PBEsol gives Ti2NbAl9 in Fmmm an average DOS within approximately ±0.4 eV of the Fermi level of 0.360 states/eV per atom, a modulus of rigidity (Hill average) of 99.70 GPa, a Hill-averaged Young's modulus of 233.8 GPa, a maximum phonon frequency at Γ (simulation cell) of 378.1 1/cm, an energy of mixing ΔE_mix (reference states: TiAl₃ and NbAl₃, both in space group I4/mmm) of -0.967 meV per atom and an isotropic Poisson ratio (VRH) of 0.172.
optB88-vdW gives monoclinic ZnPSeS₂ in C2/m a cell volume per atom of 21.5 Å^3/atom.
PBEsol gives WAg2Cu in P4/mmm (remark: without LO-TO splitting) a highest Γ-point phonon frequency of 206 1/cm.
HSE06 predicts that cubic tin oxide (SnO) in P2₁3 has a cell volume per atom of 18.2 Å^3/atom. As measured, SnO (P4/nmm) has a volume of 17.48 Å³/atom (diffraction).
WC predicts that rhombohedral CsAsF₆ in R3̄m has a cell volume per atom of 16.5 Å^3/atom.
WC gives rhombohedral Au-Sn compound AuSn in R3̄m an average DOS within approximately ±0.2 eV of the Fermi level of 0.434 states/eV per atom and an average Fermi velocity of 13.30 10⁵ m/s.
optB88-vdW predicts that trigonal hafnium platinum telluride (Hf₂PtTe₆) in P3̄m1 has an average DOS within approximately ±0.2 eV of the Fermi level of 0.199 states/eV per atom.
PET-OMat-S (machine-learned potential) predicts that tetragonal sodium scandium chloride (Na₂ScCl₅) in P4/mmm has a lowest zone-center optical phonon frequency (negative if imaginary) of -108.4 1/cm.
WC gives WMoSi2C4 in P3m1 (-1% uniaxial strain along [0001]) an average DOS within approximately ±0.2 eV of the Fermi level of 0.379 states/eV per atom.
HSE06 predicts that orthorhombic barium strontium calcium oxide (BaSr₂CaO₄) in Cmmm has a calculated smallest direct gap of 4.297 eV.
SOGGA gives orthorhombic Fe-Ga compound FeGa₂ in Fddd an E_form of -0.22 eV per atom.
Tersoff (force field) gives zinc-blende SiGe in F4̄3m (+2% isotropic strain within the (110) plane) a cell volume per atom of 21.9 Å^3/atom.